Simulation summary

Compound	Symmetry	System	observed	Theory	Result
AlFe2B2 MAB phase	-	-1.6% biaxial strain in the (001) plane	AlFe2B2 (Cmmm): a = 2.925, b = 11.033, c = 2.868 Å (neutron powder diffraction, on the paper's own axes)	PBE	a-axis length 2.868 Å; b-axis length 10.85 Å; c-axis length 2.889 Å; ρ 5.923 g/cc; average distance from each atom to its closest neighbor 1.991 Å; distance from aluminum to the closest atom in its first coordination shell 2.231 Å
copper tin silicide (Cu6SnSi)	Pmm2, #25	-1.2% uniaxial strain along [010]	-	PBEsol	a-axis length 4.149 Å; b-axis length 5.406 Å; c-axis length 4.532 Å; ρ 8.626 g/cc; average distance from each atom to its closest neighbor 2.525 Å; distance from copper to the closest atom in its first coordination shell 2.479 Å
hafnium titanium vanadium oxide (Hf2TiVO8)	C2/m, #12	-	-	PBEsol	a-axis length 9.334 Å; b-axis length 6.171 Å; c-axis length 4.664 Å; ρ 7.217 g/cc; average distance from each atom to its closest neighbor 1.961 Å; angle β between the conventional lattice vectors a and c 90.64 °
GeBi2I2	R-3m	-1.2% biaxial strain in the (0001) plane	-	PBE+D3(BJ)	a-axis length 4.251 Å; c-axis length 31.67 Å; ρ 7.484 g/cc; average distance from each atom to its closest neighbor 3.045 Å; distance from iodine to the closest atom in its first coordination shell 3.250 Å; maximum distance from I to its first-shell neighbors 3.250 Å
Tl5MnF9	Pmc21	-	-	PBE+U	a-axis length 7.842 Å; b-axis length 11.41 Å; c-axis length 6.769 Å
Hf3ZrO8	I-42m	-	-	PBEsol	a-axis length 5.036 Å; c-axis length 10.29 Å; ρ 9.610 g/cc; average distance from each atom to its closest neighbor 2.059 Å; distance from hafnium to the closest atom in its first coordination shell 2.054 Å; maximum distance from Hf to its first-shell neighbors 2.059 Å
Ge3Si	C2/m, #12	-1% biaxial strain in the (001) plane	-	PBEsol	a-axis length 14.60 Å; b-axis length 3.920 Å; c-axis length 6.866 Å; ρ 4.672 g/cc; average distance from each atom to its closest neighbor 2.406 Å; distance from silicon to the closest atom in its first coordination shell 2.372 Å
GeNiSi	F-43m	-	-	PBEsol	a-axis length 5.539 Å; ρ 6.232 g/cc; average distance from each atom to its closest neighbor 2.398 Å; distance from germanium to the closest atom in its first coordination shell 2.398 Å; maximum distance from Ge to its first-shell neighbors 2.398 Å
In8Te2Se3S3	P3m1, #156	+0.8% uniaxial strain along [1-100]	-	PBE+D3(BJ)	a-axis length 4.074 Å; c-axis length 33.32 Å; ρ 5.250 g/cc; average distance from each atom to its closest neighbor 2.666 Å; distance from selenium to the closest atom in its first coordination shell 2.666 Å; maximum distance from Se to its first-shell neighbors 2.674 Å
SnSi7C8	R3m, #160	-0.5% biaxial strain in the (0001) plane	-	PBE	a-axis length 3.140 Å; c-axis length 62.29 Å; ρ 3.853 g/cc; average distance from each atom to its closest neighbor 1.902 Å; distance from silicon to the closest atom in its first coordination shell 1.852 Å; maximum distance from Si to its first-shell neighbors 1.920 Å
Sn6SSe3Te2	C2/m, #12	-1.2% biaxial strain in the (001) plane	-	r2SCAN	a-axis length 18.63 Å; b-axis length 4.266 Å; c-axis length 8.701 Å; ρ 6.091 g/cc; average distance from each atom to its closest neighbor 2.978 Å; distance from tellurium to the closest atom in its first coordination shell 3.065 Å
CoNa3B3O7	P-1, #2	-	-	PBE+U	a-axis length 3.642 Å; b-axis length 9.329 Å; c-axis length 10.40 Å
GaAl5N4As2	P3m1	-	-	PBE	a-axis length 3.399 Å; c-axis length 17.23 Å; ρ 3.954 g/cc; average distance from each atom to its closest neighbor 2.011 Å; distance from arsenic to the closest atom in its first coordination shell 2.331 Å; maximum distance from As to its first-shell neighbors 2.497 Å
SnZnGe2O4	I4mm, #107	-	-	rev-vdW-DF2	a-axis length 3.701 Å; c-axis length 17.41 Å; ρ 5.478 g/cc; average distance from each atom to its closest neighbor 2.071 Å
Al6AsP2Sb3	Cm	+0.8% uniaxial strain along [001]	-	PBE	a-axis length 7.223 Å; b-axis length 12.47 Å; c-axis length 7.307 Å; ρ 3.558 g/cc; average distance from each atom to its closest neighbor 2.488 Å; distance from phosphorus to the closest atom in its first coordination shell 2.404 Å
VTi4CN4	Immm, #71	-1.6% biaxial strain in the (001) plane	-	r2SCAN	a-axis length 2.942 Å; b-axis length 4.148 Å; c-axis length 15.14 Å; ρ 5.579 g/cc; average distance from each atom to its closest neighbor 2.074 Å; distance from nitrogen to the closest atom in its first coordination shell 2.074 Å